{"formula": "ordered AlAs0.5Sb0.5", "sg": "P-4m2", "case": "(001) in-plane biaxial strain of +2.4%", "xc": "DFT-HSE06", "computed minimum direct energy gap [eV]": 1.229, "ΔE vs. the undeformed cell [meV per atom]": 9.132, "average in-plane stress (σ_xx + σ_yy)/2 (tensile > 0) [GPa]": 2.306}
{"formula": "HgCd2Te3", "sg": "Pmn2_1", "case": "lattice parameters set to PbCd2Te3 values", "xc": "GW (G₀W₀@r2SCAN)", "computed minimum direct energy gap [eV]": 1.660}
{"formula": "Y2ScInN4", "sg": "Cmmm", "case": "-2% uniaxial strain along [010]", "xc": "optB88-vdW", "ΔE vs. the undeformed cell [meV per atom]": 4.255, "axial stress under uniaxial loading (tensile positive) [GPa]": -5.035}
{"formula": "BaTiMnBi2O", "sg": "Pmmm", "xc": "DFT-r2SCAN", "remark": "doubtful", "softest optical mode frequency at q = 0 (negative if unstable) [cm-1]": 68.41}
{"formula": "FePt2Ni", "sg": "P4/mmm", "case": "(001) in-plane biaxial strain of +1%", "xc": "HSE03", "density of states within about 0.2 eV of the Fermi energy [states/eV per atom]": 0.314, "spin polarization near the Fermi level [%]": -48.90, "largest local spin magnetic moment μ_spin [μB]": 3.751, "ΔE vs. the undeformed cell [meV per atom]": 2.540, "average in-plane stress (σ_xx + σ_yy)/2 (tensile > 0) [GPa]": 2.930}
{"formula": "Ta2V3Ge", "sg": "R-3m", "xc": "DFT-PBEsol", "computed E_g [eV]": 0.00}
{"formula": "Ca2V2O7", "sg": "C2/m", "xc": "DFT-r2SCAN", "remark": "without LO-TO splitting", "highest-frequency Γ mode without LO–TO splitting [cm-1]": 935}
{"formula": "ScNiC2", "sg": "Amm2", "case": "lattice parameters set to LaNiC2 values", "xc": "SG4", "density of states within about 0.2 eV of the Fermi energy [states/eV per atom]": 0.402, "mean carrier speed at the Fermi energy [10⁵ m/s]": 3.098}
{"formula": "TiMo5Sb2", "sg": "P-4m2", "xc": "DFT-r2SCAN", "ρ [g/cm³]": 9.714, "mean nearest-neighbor separation [Å]": 2.606, "lattice parameter along the a axis [Å]": 5.111, "c [Å]": 5.047, "average distance from the Mo site to its 14 nearest neighbors [Å]": 2.957}
{"formula": "Mo3IrCuAl3", "sg": "P3m1", "xc": "DFT-PBEsol", "arithmetic mean of the Voigt and Reuss shear moduli [GPa]": 65.26, "VRH-averaged elastic modulus E [GPa]": 173.8, "elastic tensor component C11 [GPa]": 277.2, "elastic tensor component C12 [GPa]": 129.2, "elastic tensor component C13 [GPa]": 104.3, "elastic tensor component C33 [GPa]": 319.0}
{"formula": "LuNi4Sn", "sg": "Cmmm", "xc": "HSE12", "atomic volume [Å3/atom]": 14.7, "lab value": "LuNi4Sn (F-43m): volume = 14.18 Å³/atom (diffraction)"}
{"formula": "Rb2Na2TiTe4", "sg": "C222", "xc": "DFT-r2SCAN", "atomic volume [Å3/atom]": 41.5}
{"formula": "W3Ru", "sg": "Immm", "xc": "optPBE-vdW", "atomic volume [Å3/atom]": 15.8}
{"formula": "Zr3SeTe5", "sg": "P3m1", "case": "(0001) in-plane biaxial strain of +0.8%", "xc": "r2SCAN+D3(BJ)", "lattice parameter along the a axis [Å]": 3.981, "c [Å]": 19.89, "ρ [g/cm³]": 6.025, "mean nearest-neighbor separation [Å]": 2.861, "smallest first-neighbour distance of zirconium [Å]": 2.703, "largest Zr–ligand distance in the first coordination shell [Å]": 2.928}
{"formula": "Na2AcLaSe4", "sg": "P2/m", "case": "lattice parameters set to Na2AcYSe4 values", "xc": "mTASK", "computed minimum direct energy gap [eV]": 3.700}
{"formula": "Cd5NiO6", "sg": "C2/m", "xc": "PET-OMat-S (machine-learned potential)", "compression modulus [GPa]": 130}
{"formula": "CaAg2Ge2", "sg": "Fmmm", "xc": "DFT (LDA)", "density of states within about 0.4 eV of the Fermi energy [states/eV per atom]": 0.315}
{"formula": "NiAs-type BaO", "sg": "P6_3/mmc", "xc": "DFT-r2SCAN", "remark": "doubtful: two programs disagree under PBEsol", "lattice thermal conductivity κ_L along c at 300 K [W m-1 K-1]": 5.265, "lab value": "BaO (Fm-3m): thermal conductivity = 3 W/(m K) (300 K, experimental value quoted from Landolt-Börnstein)"}
{"formula": "ordered Hg0.2Zn0.8Te", "sg": "P3m1", "xc": "DFT-PBEsol", "harmonic average of the effective mass of holes over crystal directions [m₀]": 0.170, "arithmetic mean of the Voigt and Reuss shear moduli [GPa]": 20.81, "VRH-averaged elastic modulus E [GPa]": 54.50, "elastic tensor component C11 [GPa]": 75.96, "elastic tensor component C12 [GPa]": 35.48}
{"formula": "Cs2MoBr6", "sg": "Fm-3m", "xc": "DFT-r2SCAN", "ρ [g/cm³]": 4.423, "mean nearest-neighbor separation [Å]": 2.838, "lattice parameter along the a axis [Å]": 10.81, "average distance from the Mo site to its 6 nearest neighbors [Å]": 2.557, "lab value": "a = 10.7 Å (cubic)"}
{"formula": "Sc2LaCu", "sg": "P4mm", "xc": "DFT-PBEsol", "mean carrier speed at the Fermi energy [10⁵ m/s]": 2.137, "spin polarization near the Fermi level [%]": -5.22, "arithmetic mean of the Voigt and Reuss shear moduli [GPa]": 22.28, "VRH-averaged elastic modulus E [GPa]": 58.93, "elastic tensor component C11 [GPa]": 87.87, "elastic tensor component C12 [GPa]": 32.52}
{"formula": "RaS2", "sg": "C2/c", "xc": "DFT-PBEsol", "remark": "without LO-TO splitting", "highest-frequency Γ mode without LO–TO splitting [cm-1]": 456}
{"formula": "In4AlN5", "sg": "Imm2", "xc": "PET-MAD-S 1.6 (machine-learned potential)", "transverse acoustic velocity v_T in polycrystalline form [km/s]": 3.204, "Debye temperature derived from elastic moduli [K]": 438.2}
{"formula": "Nb3WCN2", "sg": "Imm2", "xc": "PET-MAD-S 1.6 (machine-learned potential)", "softest optical mode frequency at q = 0 (negative if unstable) [cm-1]": 86.72}
{"formula": "CdSbO2F", "sg": "P2_1/m", "xc": "DFT-r2SCAN", "harmonic average of the effective mass of holes over crystal directions [m₀]": 0.864}
{"formula": "Ti3Al2", "sg": "R-3m", "xc": "DFT-HSE06", "remark": "doubtful", "computed E_g [eV]": 0.00}
{"formula": "Ti3InSi2", "sg": "P4/mmm", "xc": "PET-OMAD-S (machine-learned potential)", "remark": "without LO-TO splitting", "highest-frequency Γ mode without LO–TO splitting [cm-1]": 369}
{"formula": "Rb2Ra2S3", "sg": "C2/m", "xc": "DFT-r2SCAN", "formation energy [eV/atom]": -1.75}
{"formula": "SrPt2GaAl", "sg": "I-4m2", "xc": "DFT-r2SCAN", "lattice parameter along the a axis [Å]": 4.230, "c [Å]": 11.14, "ρ [g/cm³]": 9.572, "mean nearest-neighbor separation [Å]": 2.686}
{"formula": "D022 TaAl3", "sg": "I4/mmm", "xc": "DFT-PBEsol", "atomic volume [Å3/atom]": 15.6, "lab value": "volume = 15.75 Å³/atom (293 K, diffraction)"}
{"formula": "chalcopyrite CuBS2", "case": "+3% (110) biaxial strain, out-of-plane dimension fixed", "xc": "evGW0@r2SCAN", "computed minimum direct energy gap [eV]": 2.610, "lab value": "CuBS2 (I-42d): optical gap = 3.61 eV (at an unstated temperature, by diffuse reflectance, on a powder)"}
{"formula": "Ti2RhAl3", "sg": "P3m1", "xc": "DFT-r2SCAN", "atomic volume [Å3/atom]": 15.8}